Computed values

## K3Nb(O2)4 (I-42m)
r2SCAN+rVV10 results
modulus of rigidity: 21 GPa
tensile modulus: 54 GPa

## Hg$_{3}$TaSe$_{2}$F$_{6}$ (P$\bar{3}$m1, #164)
r2SCAN+rVV10 results
ρ: 6.87 g/cm^3
E$_{compound}$ − E$_{competing}$ phases: 51 meV per atom
cohesive energy: 3.79 eV per atom
DOS at E$_{F}$: 0.44 per eV per atom

## K$_{3}$NBr$_{6}$ (C2/m, #12)
HSE06 results
theoretical min. direct gap: 3.00 eV

## RuCrSr2O6 (R-3)
r2SCAN+U results
ρ: 5.99 g/cm^3
E$_{compound}$ − E$_{competing}$ phases: -69 meV per atom

## Li$_{2}$AgLuCl$_{6}$ (C2/m, #12)
r2SCAN results
ρ: 3.66 g/cm^3
E$_{compound}$ − E$_{competing}$ phases: 9 meV per atom
cohesive energy: 3.79 eV per atom

## KVMoO$_{6}$ (Cm, #8)
HSE06 results
theoretical min. direct gap: 4.31 eV

## iodine oxide trifluoride (IOF$_{3}$) (P2$_{1}$2$_{1}$2$_{1}$, #19)
r2SCAN+rVV10 results
ρ: 4.48 g/cm^3
E$_{compound}$ − E$_{competing}$ phases: 6 meV per atom
cohesive energy: 2.72 eV per atom

## NaB$_{2}$AsO$_{6}$ (P1, #1)
r2SCAN results
V/N: 11.4 Å³ per atom

## CsCrCl3 (Cmcm)
HSE06 results
theoretical band gap E$_{g}$: 3.06 eV

## BaGaRuO$_{5}$ (C2/c, #15)
r2SCAN results
enthalpy of formation: -1.96 eV per atom

## TiTaAlC (P6$_{3}$mc, #186)
PBE results
magnetic moment per atom: 0.00 μB per atom

## CoPdAs (P$\bar{6}$2m, #189)
r2SCAN results
modulus of rigidity: 61 GPa
tensile modulus: 165 GPa

## PtSeI (P$\bar{1}$, #2)
rev-vdW-DF2 results
ρ: 8.45 g/cm^3
E$_{compound}$ − E$_{competing}$ phases: 92 meV per atom

## Na$_{2}$Bi$_{2}$Al$_{3}$F$_{17}$ (P$\bar{1}$, #2), non-spin-polarized
r2SCAN+rVV10 results
modulus of rigidity: 39.9 GPa
tensile modulus: 97.2 GPa

## Ti3Mn8Al5 (I4/mmm)
r2SCAN results
largest atomic magnetic moment: 3.15 μB
μ$_{0M}$: 1.00 T
abs(P(E$_{F}$)): 2 %

## LiNpO3 (Cmcm)
r2SCAN results
bulk modulus K: 143 GPa

## MgFe$_{2}$F$_{6}$ (P1, #1)
r2SCAN+U results
largest atomic magnetic moment: 3.48 μB
μ$_{0M}$: 0.44 T
magnetic energy difference ΔE = E$_{other}$ − E$_{FM}$ (lowest-energy other order): -8.5 meV per magnetic atom

## NaCa$_{2}$Si$_{3}$O$_{8}$(OH) (P$\bar{1}$, #2)
r2SCAN results
enthalpy of formation: -2.94 eV per atom

## LuMgRhSn (F$\bar{4}$3m, #216)
r2SCAN results
theoretical min. direct gap: 1.14 eV

## high-temperature barium metagermanate
HSE06 results
theoretical band gap E$_{g}$: 5.50 eV

## MgAg$_{2}$Sn$_{2}$ (P$\bar{3}$m1, #164)
r2SCAN results
ρ: 6.96 g/cm^3
E$_{compound}$ − E$_{competing}$ phases: 127 meV per atom
cohesive energy: 2.76 eV per atom
DOS at E$_{F}$: 0.34 per eV per atom

## gamma′-Fe$_{4}$C
r2SCAN results
ρ: 7.08 g/cm^3
E$_{compound}$ − E$_{competing}$ phases: 166 meV per atom
cohesive energy: 5.09 eV per atom
DOS at E$_{F}$: 0.71 per eV per atom

## MgCdTe$_{2}$ (R3m, #160)
HSE06 results
theoretical band gap E$_{g}$: 2.22 eV

## Cs$_{2}$CaH$_{4}$ (I4/mmm, #139)
G0W0 with the Bethe-Salpeter equation (from r2SCAN) results
theoretical optical bandgap at the G0W0/BSE level: 4.76 eV
G0W0-BSE energy of the first direct exciton: 4.78 eV
theoretical electron–hole binding energy counted in the optical gap E$_{opt}$: 0.84 eV

## NeTl$_{2}$Ca$_{3}$O$_{4}$ (R$\bar{3}$m, #166)
r2SCAN+rVV10 results
enthalpy of formation: -2.17 eV per atom

## Zr$_{2}$Ir$_{6}$B (Fm$\bar{3}$m, #225)
r2SCAN results
ρ: 17.01 g/cm^3
cohesive energy: 7.59 eV per atom
DOS at E$_{F}$: 0.358 per eV per atom

## Sr$_{2}$Ag$_{2}$InH$_{4}$ (Immm, #71)
r2SCAN results
ρ: 5.36 g/cm^3
cohesive energy: 2.65 eV per atom
DOS at E$_{F}$: 0.277 per eV per atom

## K2ZnAc2S5 (P3m1)
HSE06 results
theoretical band gap E$_{g}$: 2.98 eV

## NaFe$_{5}$O$_{8}$ (Pmna, #53)
r2SCAN+U results
theoretical band gap E$_{g}$: 1.73 eV

## Cd$_{2}$UO$_{5}$ (C2/c, #15)
r2SCAN results
theoretical band gap E$_{g}$: 2.26 eV

## Ti$_{3}$In (Fm$\bar{3}$m, #225)
r2SCAN results
V/N: 18.3 Å³ per atom

## silver bismuth ditelluride (AgBiTe$_{2}$) (R$\bar{3}$m, #166)
r2SCAN results
V/N: 29.7 Å³ per atom
measured: AgBiTe2 (P-3m1): volume 29.89 Å³/atom (diffraction)